With r²SCAN+rVV10, we obtain for Pb3HfZr2Se9 [P3m1] (remark: doubtful: it includes the strain energy of another functional's geometry) an E_form of -1.02 eV per atom. Calculations on Tm2NiSi3 [P6/mmm] with GGA-PBE yield an E_form of -0.82 eV per atom. Calculations on ZrSi5C6 [P3m1] with SevenNet-0 (machine-learned potential) yield an E_form of -0.19 eV per atom. Calculations on PtRuNi2Si4 [Pm] with SevenNet-0 (machine-learned potential) yield an E_form of -0.60 eV per atom. Experimentally, LuS (Fm-3m) has a formation enthalpy of -416.6 kJ/mol (powder, 298 K, Knudsen effusion mass spectrometry with Gibbs-Duhem integration). With PET-OMAD-S (machine-learned potential), we obtain for rock-salt LuS [Fm-3m] an E_form of -1.79 eV per atom. Experimentally, TiO2 (P42/mnm) has a formation enthalpy of -945 kJ/mol (rutile, 298 K). With r²SCAN, we obtain for rutile TiO2 [P42/mnm] (remark: doubtful: it includes the strain energy of another functional's geometry) an E_form of -3.36 eV per atom. Calculations on ZrSi3C2Ge2 [Pmm2] with r²SCAN (remark: doubtful: it includes the strain energy of another functional's geometry) yield an E_form of 0.14 eV per atom. Calculations on Cu2MgSi2O6 [R-3] with rSCAN (remark: doubtful: it includes the strain energy of another functional's geometry) yield an E_form of -1.99 eV per atom. Calculations on AlPSe4 [I222] with GGA-PBEsol (remark: doubtful: it includes the strain energy of another functional's geometry) yield an E_form of -0.31 eV per atom. With optB86b-vdW, we obtain for Sc2Nb2AuAg [P-1] (P-1 order) (remark: doubtful: it includes the strain energy of another functional's geometry) an E_form of -0.13 eV per atom. Calculations on CdPbO3 [R32] with WC (remark: doubtful: it includes the strain energy of another functional's geometry) yield an E_form of -0.99 eV per atom. With rev-vdW-DF2, we obtain for TaW3S8 [Imm2] an E_form of -1.02 eV per atom. With BLYP, we obtain for ZrNi6Si6 [P6/mmm] an E_form of -0.32 eV per atom. With r²SCAN, we obtain for GaAlAs2 [Pmc2_1] an E_form of -0.53 eV per atom. With DFT-LDA, we obtain for Ga4N2PAs [Imm2] an E_form of 0.39 eV per atom. With GGA-PBEsol, we obtain for SnGe2Si3N8 [C2/m] (remark: doubtful) an E_form of -0.43 eV per atom. Calculations on Ti2CdPb [I4/mmm] with PET-OMAD-S (machine-learned potential) yield an E_form of -0.02 eV per atom. Calculations on CsPbSnBr5 [Fmmm] with DFT-LDA yield an E_form of -1.50 eV per atom. With r²SCAN, we obtain for LuTi2S4I [P4/mmm] (remark: doubtful: it includes the strain energy of another functional's geometry) an E_form of -1.45 eV per atom. Calculations on PtNiCu2 [Pmm2] with r²SCAN (remark: doubtful: it includes the strain energy of another functional's geometry) yield an E_form of -0.06 eV per atom. With r²SCAN, we obtain for PtBi2 (platinum dibismuthide) [P31m] (remark: doubtful: it includes the strain energy of another functional's geometry) an E_form of -0.21 eV per atom. With DFT-LDA, we obtain for Sn2GeSi [P3m1] (remark: doubtful: it includes the strain energy of another functional's geometry) an E_form of 0.13 eV per atom. With DFT-LDA, we obtain for Ag5In4Sn [Cm] (remark: doubtful: it includes the strain energy of another functional's geometry) an E_form of 0.02 eV per atom. With PBE+D3(BJ), we obtain for Na2PbSnO4 [P-6m2] (remark: doubtful: it includes the strain energy of another functional's geometry) an E_form of -1.41 eV per atom.